Computed values

1. NiCo3TaZr in R3m, No. 160: DFT-LDA (remark: doubtful: the smearing may have much effect on the result) largest local spin magnetic moment μ_spin 0.000 μ_B
2. Mo2Cu3O9 in P-1, No. 2: TASK largest local spin magnetic moment μ_spin 0.655 μ_B [experiment: Mo2Cu3O9 (monoclinic P2_1/m, P21/m): ordered moment 0.5 μB (for Cu, 1.6 K, neutron powder diffraction)]
3. MoNCl3 in P-1, No. 2, neutral Cl vacancy (site 4 of 6), 40-atom cell: rVV10 (remark: doubtful: the result may have an error that comes from the set-up or the analysis) largest local spin magnetic moment μ_spin 0.193 μ_B
4. CaPS3 in P21/c, No. 14, Sb on the S site (site 2 of 3), 1 in 24: TASK (remark: doubtful: differences from other cells or methods may come from unequal k-meshes, smearings or other settings) largest local spin magnetic moment μ_spin 0.343 μ_B
5. V2Y2O7 in C2/m, No. 12: r2SCAN+D3(BJ) largest local spin magnetic moment μ_spin 0.830 μ_B
6. CrN2 in P-6m2, (11-20) surface, 9.4 Å film: PBEsol+U (remark: doubtful) largest local spin magnetic moment μ_spin 3.105 μ_B
7. MnSe in Amm2: r²SCAN largest local spin magnetic moment μ_spin 4.360 μ_B
8. Ni2SnS3 in P-3m1, No. 164: HSE12s (remark: doubtful: it relaxed to a cell whose proportions differ from the given one's by over 8%) largest local spin magnetic moment μ_spin 1.688 μ_B
9. GaZn2NO2 in Cmc21, No. 36, Pb on the Ga site, 1 in 6: HLE17 largest local spin magnetic moment μ_spin 0.211 μ_B
10. VTiRb4F10 in C2/m, No. 12: GGA-PBEsol largest local spin magnetic moment μ_spin 1.712 μ_B, energy relative to the composition-weighted average of Rb2TiF5 and Rb2VF5 in their Immm forms -10.83 meV atom⁻¹
11. CrBa3O5 in I4/mcm, No. 140: r2SCAN+rVV10 largest local spin magnetic moment μ_spin 1.563 μ_B
12. V2Cu2MgO8 in C2/m, No. 12: HISS (remark: not the ground state) largest local spin magnetic moment μ_spin 0.760 μ_B
13. NbVI6 in P-31m, neutral Cu interstitial, 24-atom cell: r2SCAN+D3(BJ)-ATM largest local spin magnetic moment μ_spin 2.590 μ_B
14. RhMgSr2O6 in I4/m, No. 87: vdW-DF2 (remark: not the ground state; doubtful: a missing or small moment may come from starting with too little spin, or none) largest local spin magnetic moment μ_spin 0.000 μ_B
15. Cs2SrMnBr6 in P-3m1, (10-10) surface, 20.0 Å film: HISS largest local spin magnetic moment μ_spin 4.710 μ_B
16. GeCu2O4 in C2/c, No. 15: LDA+U largest local spin magnetic moment μ_spin 0.642 μ_B [experiment: GeCu2O4 (I41/amd): ordered moment 0.89 μB (for Cu, 2 K, neutron powder diffraction)]